Calculated properties

the titanium niobium silicide TiNbSi₄ (Amm2, No. 38) was studied in SevenNet-0 (machine-learned potential), where its cell volume per atom equals 14.8 Å^3/atom. fluorite-type PtSn₂ was studied in DFT (PBEsol), where its cell volume per atom equals 22.5 Å^3/atom. As measured, it has a volume of 22.19 Å³/atom (diffraction). Within PET-MAD-S 1.6 (machine-learned potential), mu-Nb₇Co₆ ((0001) plane strained biaxially by -2%) is found to have a cell volume per atom of 13.9 Å^3/atom. RhAl (rhodium aluminide) (R3̄m, No. 166) was studied in DFT (r2SCAN), where its cell volume per atom equals 13.9 Å^3/atom. Within rVV10, the tin molybdenum sulfide SnMoS₄ (P6̄m2, No. 187) is found to have a cell volume per atom of 20.7 Å^3/atom. Within DFT (PBEsol), the hafnium zirconium titanium silicide Hf₂ZrTiSi₄ (Pm, No. 6) is found to have a cell volume per atom of 16.3 Å^3/atom. NbWSSe3 (P3m1) was studied in PBE+D3(BJ), where its cell volume per atom equals 19.8 Å^3/atom. Within DFT (PBE), the strontium lead titanium oxide SrPbTi₂O₆ (Pmm2, No. 25) is found to have a cell volume per atom of 13.9 Å^3/atom. ordered Mg₀.₄Cd₀.₆Te (R3m, No. 160) (-1% uniaxial deformation along [0001]) was studied in PET-MAD-S 1.6 (machine-learned potential), where its cell volume per atom equals 34.5 Å^3/atom. monoclinic InSe (C2/m) was studied in DFT-LDA, where its cell volume per atom equals 24.5 Å^3/atom. intermetallic Ta₃Co₈Al (R3m, No. 160) (under 10 GPa pressure) was studied in EAM (force field), where its cell volume per atom equals 12.4 Å^3/atom. Ge₂CO₂ (I4̄m2, No. 119) was studied in PBE+D3, where its cell volume per atom equals 12.4 Å^3/atom.